Simulation summary

GGA-PBE run on In3GaAlSb5 [No. 8], biaxially strained by -1.5% in the (100) plane finished: volume = 33.1 Å³/atom
GGA-PBE run on rock-salt MgSe [No. 225] finished: mean electronic relative permittivity = 6.573; vs experiment: electronic permittivity = 5.95 (rock-salt)
GGA-PBEsol run on MoSi4C5 [P3m1], +3% uniaxial strain along [0001], other dimensions held finished: density of states within about 0.2 eV of the Fermi level = 0.186 states/eV per atom, energy relative to the unstrained cell = 14.67 meV/atom, uniaxial stress, positive in tension = 14.01 GPa
r²SCAN run on Na2S [No. 62] finished: energy of formation = -1.25 eV/atom; vs experiment: Na2S (cubic, Fm-3m): formation enthalpy = -372 kJ/mol (298 K)
PBE+U run on NaBe3CoF9 [No. 9] finished: lattice constant a = 11.15 Å, lattice constant b = 6.460 Å, lattice constant c = 9.744 Å, β of the conventional cell = 90.30 °
AM05 run on CsW2Se6 [No. 227] (remark: doubtful: it includes the strain energy of another functional's geometry) finished: energy of formation = -0.20 eV/atom
SCAN run on NaCl-type YS finished: density of states within about 0.2 eV of the Fermi level = 0.444 states/eV per atom, mean Fermi velocity = 8.941 10⁵ m/s
r²SCAN run on ZrMo3C2N2 [No. 164], biaxially strained by +3% in the (11-20) plane finished: lattice constant a = 3.010 Å, lattice constant c = 11.92 Å, density = 7.859 g/cm³, mean distance to the nearest neighbour = 2.204 Å, shortest distance from C to its first shell of neighbours = 2.156 Å, longest distance from C to its first shell of neighbours = 2.443 Å
DFT-LDA run on In3Sn2 [No. 69], biaxially strained by +1.6% in the (001) plane (remark: doubtful) finished: energy relative to the unstrained cell = 1.433 meV/atom
vdW-DF-cx run on PtSeTe [No. 156] (remark: doubtful: it includes the strain energy of another functional's geometry) finished: energy of formation = -0.34 eV/atom
GGA-PBE run on Fe2Co2PdNi3 [Pmm2], +3% shear strain between [100] and [010] finished: net moment = 1.39 μB/atom
PET-MAD-S 1.6 (machine-learned potential) run on BaPtAl [No. 187] finished: energy of formation = -0.88 eV/atom
GGA-PBEsol run on TaCr3Si4 [No. 146], under uniaxial strain of +1% in the [0001] direction finished: density of states within about 0.2 eV of the Fermi level = 0.886 states/eV per atom, energy relative to the unstrained cell = 1.128 meV/atom, uniaxial stress, positive in tension = 2.910 GPa
DFT-LDA run on CoNiCu2 [No. 99], (001)-plane biaxial strain: -3.6%, cell clamped out of plane finished: net moment = 0.42 μB/atom
GGA-PBEsol run on wurtzite InN [No. 186], biaxially strained by +2.4% in the (0001) plane (remark: without LO-TO splitting) finished: top optical phonon = 532 cm-1; vs experiment: InN (F-43m): highest zone-centre phonon = 457 cm⁻¹ (film, Raman scattering)
GGA-PBE run on W3MoS4Se4 [Pm], +1.5% uniaxial strain along [010] finished: mean electron mass = 0.68 m_e
GGA-PBEsol run on LuNbO4 [No. 115] (remark: without LO-TO splitting) finished: top optical phonon = 643 cm-1
HSE run on Na3AsP2H18 [No. 164], (10-10)-plane biaxial strain: +1.5%, cell clamped out of plane finished: theoretical band gap = 0.95 eV
DFT-LDA run on Ga3NAs2 [P3m1] finished: volume = 18.3 Å³/atom
GGA-PBE run on Lu3Sm2Fe19B6 [No. 191] (remark: 4f levels left out) finished: theoretical gap between filled and empty bands at the mesh's k-points, which can be wider than the band gap (0 if under 0.1 eV) = 0.00 eV
DFT-LDA run on CrFeCl3Br3 [R3] (remark: doubtful) finished: hole mass (harmonic mean over directions) = 2.936 m_e
r²SCAN run on GaAl2Sb3 [I-4m2] finished: transverse speed of sound in a polycrystal = 2.682 km/s, elastic Debye temperature = 287.4 K
DFT-LDA run on NaAg2AsS4 [No. 121] finished: energy of formation = -0.37 eV/atom
GLLB-SC run on cubic BaZrO3 [Pm-3m], -2.4% uniaxial strain along [111] finished: mean electron mass = 0.56 m_e